First-principles data

| Compound | Symmetry | Case | experimental value | Theory | Remark | Result |
|---|---|---|---|---|---|---|
| Ge4 S1 Se1 Te2 | Pm, No. 6 | - | - | r2SCAN | doubtful: the gap is so narrow that the bands may be inverted | hole effective mass (harmonic mean over directions) 0.197 m₀ |
| zinc-blende cadmium telluride (110) surface | F4̄3m, No. 216 | 7.0 Å thin film | - | r2SCAN+D4 | - | surface energy σ 0.37 J/m^2 |
| Ga1 In1 N6 Sc4 | Cmmm, No. 65 | - | - | PBEsol | - | computed band gap 0.39 eV |
| As1 Nb1 P1 Ta1 (100) surface | Imm2, No. 44 | 8.4 Å thin film | - | PBEsol | - | DOS within ~0.2 eV of EF 0.616 states/eV per atom |
| O3 Sn2 Zn1 | P2₁/m, No. 11 | - | - | r2SCAN+D3(BJ) | - | arithmetic mean of the Voigt and Reuss shear moduli 21.03 GPa; Young's modulus E in the Hill approximation 52.73 GPa; Hill-averaged Poisson ratio 0.253 |
| Al1 In1 Te3 | Cm, No. 8 | 2D sheet, 1L | - | PBE+D3(BJ) | - | avg. NN distance rNN 2.748 angstrom; separation of the outermost nuclei along the surface normal 6.860 angstrom; lattice parameter a 4.122 angstrom; lattice parameter b 7.152 angstrom |
| Si8Ge6SnC | Cm | - | - | PBEsol | - | volume 20.4 Å³/atom |
| silver pertechnetate (AgTcO₄) | I4₁/a, No. 88 | neutral v_Ag, supercell size: 24 atoms, reference: pure elements | - | LDA | - | formation energy E_f 1.54 eV |
| Hg1 P1 Se3 | C2/c, No. 15 | - | - | PBE+D3(BJ) | - | computed direct band gap 0.972 eV |
| orthorhombic ZnGeN2 | Pna21 | - | a = 5.45 Å (powder, neutron diffraction, on the paper's own axes) | PBEsol | - | lattice parameter a 5.447 angstrom; lattice parameter b 6.412 angstrom; unit-cell parameter c 5.189 angstrom; mass density 6.085 g/cm³; avg. NN distance rNN 1.899 angstrom; mean Ge–neighbor distance (4 nearest neighbors) 1.865 angstrom |
| Mo2 S3 Se1 | P3m1, No. 156 | Bi_Se, substitution level 1/4 | Mo2 S3 Se1 (alloy, P63/mmc): optical gap 1.79 eV (1 layer, photoluminescence) | LDA | - | computed largest energy gap near the Fermi level 0.474 eV; computed energy gap between occupied and unoccupied states 0.000 eV |
| Ge1 O8 Si1 Zr2 | I4̄, No. 82 | - | - | SevenNet-l3i5 (machine-learned potential) | - | arithmetic mean of the Voigt and Reuss shear moduli 81.51 GPa; Young's modulus E in the Hill approximation 217.1 GPa; C11 360.9 GPa; C12 178.6 GPa; C13 145.2 GPa; C33 294.3 GPa |
| MnRhP4 | P2/m | neutral H interstitial, 24-atom cell | - | r2SCAN | - | DOS within ~0.4 eV of EF 0.201 states/eV per atom |
| Co2Cu | I4/mmm | (100) surface, 6.4 Å film | - | PBE | - | surface energy σ 2.12 J/m^2 |
| Ba1 O4 Ru1 Sr1 | I4mm, No. 107 | - | - | LDA | - | volume 13.8 Å³/atom |
| Ge1 Ni3 Si2 (001) surface | Pmmn, No. 59 | 14.3 Å thin film | - | PBE | - | electron work function 4.14 eV |
| MnCo | P-6m2 | (11-20) surface, 8.5 Å film | - | WC | doubtful | electron work function 4.05 eV |
| Al4 Co1 Ni3 | Im3̄m, No. 229 | neutral v_Al, 32 atoms per supercell | - | r2SCAN | doubtful | total spin moment ms of the cell 5.921 μB |
| C1 Mo1 Ti1 (112̄0) surface | P3m1, No. 156 | 6.0 Å thin film | - | PBE | - | DOS within ~0.2 eV of EF 0.917 states/eV per atom |
| Al3 Cu1 Ir1 Ni1 (110) surface | P4mm, No. 99 | 4.2 Å thin film | - | PBE | - | surface energy σ 1.52 J/m^2 |
| CoCuSbAs | P3m1 | - | - | PBEsol | - | volume 16.0 Å³/atom |
| Al1 Ge2 Sb1 Te5 | P3m1, No. 156 | Zn_Al, substitution level 1/4 | - | rVV10 | - | lattice parameter a 4.260 angstrom; unit-cell parameter c 17.18 angstrom; ⟨dNN⟩ (dopant site, 6-fold coordination) 3.167 angstrom; volumetric strain based on volume per atom 0.554 % |
| Cu3 Sn1 (0001) surface | P6₃/mmc, No. 194 | 6.5 Å thin film | - | PBE | - | DOS within ~0.2 eV of EF 0.412 states/eV per atom |
| Na2LiBi3S6 | C2/m | - | - | optB88-vdW | - | average electron effective mass 0.25 m₀ |
| CsI3 | Pnma | (001) surface, 10.1 Å film | - | PBE+D3(BJ) | doubtful: it includes the strain energy of another functional's geometry | surface energy σ 0.17 J/m^2 |
| Nb1 Se4 V1 (100) surface | Cmmm, No. 65 | 4.3 Å thin film | - | LDA | - | electron work function 5.20 eV |
| MgO | Fm-3m | - | a = 4.213 Å (bulk) | r2SCAN | - | lattice parameter a 4.204 angstrom |
| Al5 As2 P3 | R3m, No. 160 | - | - | PBE | doubtful: it includes the strain energy of another functional's geometry | formation enthalpy -0.59 eV per atom |
| S1 Se1 Zr1 | P6̄m2, No. 187 | neutral v_S, 24 atoms per supercell | - | optB88-vdW | - | DOS within ~0.4 eV of EF 0.264 states/eV per atom |
| C1 O2 Ti2 | I4̄m2, No. 119 | 2D sheet, 3-layer-thick film | - | PBE+D3(BJ) | - | average electron effective mass 0.47 m₀ |
| niobium disulfide (NbS₂) | P4₂/mnm, No. 136 | (001) facet, 6.6 Å thin film | - | PBEsol | - | DOS within ~0.2 eV of EF 0.657 states/eV per atom |
| thallium gallium telluride (TlGaTe₂) | I4/mcm, No. 140 | (101) facet, 5.3 Å thin film | bulk TlGaTe2 (I4/mcm): band gap 1.2 eV (indirect) | PBE | - | computed band gap 0.75 eV |